black P (space group Cmce), -1.5% uniaxial strain along [100]
functional: SCAN+rVV10
volume: 19.5 Å³/atom
experiment: unstrained P (Cmce): volume 19.03 Å³/atom (293 K, diffraction)

LaAuO₂ (space group No. 166)
functional: BLYP
volume: 20.8 Å³/atom

NbCo₂Zn (space group No. 225)
functional: HSE06
remark: doubtful
volume: 13.9 Å³/atom

Sr₂TiO₄ (space group No. 55)
functional: PET-MAD-S 1.6+D3(BJ) (machine-learned potential)
volume: 13.6 Å³/atom
experiment: Sr2TiO4 (I4/mmm): volume 13.58 Å³/atom (diffraction)